First-principles data

r2SCAN run on NaAu7O4 (space group C2/m) finished: hole eff. mass (directional harmonic avg.) = 0.436 m_e
PBE run on Ni8GeSi7 (space group Cm) finished: formation energy per atom = -0.47 eV atom⁻¹
MACE-MPA-0 (machine-learned potential) run on quartz (SiO₂) (space group P3₂21) finished: relative energy E_rel (reference: Fddd structure) = -7.77 meV/atom
MACE-MPA-0 (machine-learned potential) run on L12 La3In (space group Pm-3m), +1% biaxial strain in the (110) plane finished: average volume per atom = 33.2 A^3/atom; vs measured: unstrained La3In (Pm-3m): volume = 32.88 Å³/atom (diffraction)
HSE06 run on orthorhombic K₂Au₂I₃F₃ (space group Fmm2) finished: calculated direct gap E_g,dir = 1.095 eV
PBE run on fcc Au finished: DOS within ~0.2 eV of E_F = 0.286 states/eV per atom, average electron speed at the Fermi level = 13.59 10⁵ m/s, shear modulus (VRH average) = 23.46 GPa, Hill Young's modulus E_H = 66.68 GPa, C11 = 156.3 GPa, C12 = 134.2 GPa; vs measured: shear modulus = 28 GPa (fcc, 293 K), Young's modulus = 80 GPa, C11 = 192.3 GPa (fcc, 300 K), C12 = 157 GPa (fcc)
PBEsol run on willemite-II Si₃N₄ (space group I-43d), uniaxial strain ε = +1% along [111] finished: unit-cell edge length a = 6.469 Å, calculated density = 3.443 g/cm³, average nearest-neighbor distance = 1.748 Å, minimum distance from N to its nearest neighbors = 1.747 Å, maximum first-shell N–neighbour separation r_max = 1.754 Å, average transverse strain = -0.182 %; vs measured: unstrained Si3N4 (hexagonal): density = 3180 kg/m³
PBEsol run on trigonal SnSiC₂ (space group P3m1), [0001] axis strained by -3%, remaining dimensions unchanged finished: CBM effective mass = 0.39 m_e
PBEsol run on 2H-SiC (space group P6₃mc), +1.5% shear, axes [1-100] and [0001] finished: low-frequency dielectric constant = 10.6; vs measured: unstrained SiC (phase not stated): static permittivity = 10.1 (298 K)
HSE06@PBE run on rhombohedral Ge₅SiN₈ (space group R-3m), under biaxial strain of +2% in the (10-10) plane finished: calculated direct gap E_g,dir = 3.013 eV
LDA run on 1T-TiTe2 (space group P-3m1), on the lattice of ZrTe2 (remark: without LO-TO splitting) finished: top zone-centre optical mode = 243 cm^-1
PET-MAD-S 1.6 (machine-learned potential) run on tetragonal HfAl (space group P4/mmm) finished: C44 = 97.33 GPa, VRH Poisson's ratio = 0.268, aggregate compressional wave velocity V_P = 4.603 km/s, transverse acoustic velocity v_T in polycrystalline form = 2.590 km/s, θ_D from the mean sound velocity = 324.9 K